LAK predicts that the Co-Pt compound Co3Pt5 (space group Cmmm) (ferromagnetic) (remark: doubtful: it includes the strain energy of another functional's geometry) has an energy of formation of -0.20 eV per atom.
PET-OMat-S (machine-learned potential) gives Hf2TiNiSi4 (hafnium titanium nickel silicide) (space group Pmm2) an energy of formation of -0.44 eV per atom.
RPA@PBEsol gives HfFeIr2Co2Al2 (space group P-4m2) (remark: doubtful: it includes the strain energy of another functional's geometry) an energy of formation of -0.59 eV per atom.
r²SCAN+rVV10 predicts that WV3S2Se6 (space group P3m1) has an energy of formation of -0.85 eV per atom.
MS-B86bl gives Cu4Si2SeSTe4 (space group Cm) (remark: doubtful: it includes the strain energy of another functional's geometry) an energy of formation of -0.07 eV per atom.
WC gives the Sc-Au-Ga compound Sc2AuGa3 (space group P3m1) (remark: doubtful: it includes the strain energy of another functional's geometry) an energy of formation of -0.72 eV per atom.
rev-vdW-DF2 predicts that Sn3Pb3Se2Te4 (space group Cm) has an energy of formation of -0.40 eV per atom.
LDA gives KAuCl4 (space group P21/c) an energy of formation of -1.10 eV per atom. Experimentally, it has a formation enthalpy of -609 kJ/mol (isoperibol solution calorimetry).
RPA@r²SCAN predicts that B2CSe (space group I-42d) has an energy of formation of -0.03 eV per atom.
r²SCAN gives RbLi2InF6 (rubidium lithium indium fluoride) (space group R-3) an energy of formation of -3.02 eV per atom.
rMS-RPBEl predicts that the Hf-Pt-Au compound Hf4Pt3Au (space group Pm) has an energy of formation of -1.04 eV per atom.
PET-MAD-S 1.6 (machine-learned potential) gives the Ba-Mg compound BaMg2 (space group C2/c) an energy of formation of -0.06 eV per atom. When BaMg2 (MgZn2 type (C14), P63/mmc) is measured, the formation enthalpy is -6.4 kJ/mol (298 K).